| Compound | Space group | Case | Method | Remark | Result | measured |
|---|---|---|---|---|---|---|
| ordered Cd2Ta0.5Nb0.5N3 | C2, #5 | - | HISS | - | bulk modulus K 130 GPa | - |
| Cu2ZnSnSe4 | I-42m | +1% biaxial strain in the (110) plane | DFT (r2SCAN) | - | volume per atom 23.4 Å^3/atom | unstrained Cu2ZnSnSe4 (I-42m): volume = 22.93 Å³/atom (diffraction) |
| RbHgScF6 | P312, #149 | [11-20] axis strained uniaxially by +1.2% | DFT (r2SCAN) | - | lowest zone-center optical phonon frequency (negative if imaginary) 42.02 cm-1; relative permittivity ε_r (electronic contribution, averaged over directions) 2.143; static refractive index n(0) averaged over directions 1.464 | - |
| ordered Zr0.5Ti0.5PdCuIn | P-4m2, #115 | - | DFT (r2SCAN) | - | lattice parameter a 4.509 Å; c-axis length 6.460 Å; mass per unit volume 8.959 g/cm^3; average distance from each atom to its closest neighbor 2.746 Å | - |
| Pb3CdTe4 | Pmmm | +2% biaxial strain in the (001) plane | DFT (r2SCAN) | - | volume per atom 34.1 Å^3/atom | - |
| Rb2MnBr4 | I4/mmm, #139 | - | hybrid DFT (HSE06) | not the ground state | magnetic moment 0.71 μB/atom | - |
| Cu2MgTiS2Se2 | Fmm2, #42 | - | DFT (r2SCAN) | - | volume per atom 21.1 Å^3/atom | - |
| Li2TiF6 | P-31m, #162 | - | r²SCAN+D3(BJ)-ATM | - | relative permittivity ε_r (electronic contribution, averaged over directions) 2.472; static refractive index n(0) averaged over directions 1.572; Δn (n_e − n_o) 0.013 | - |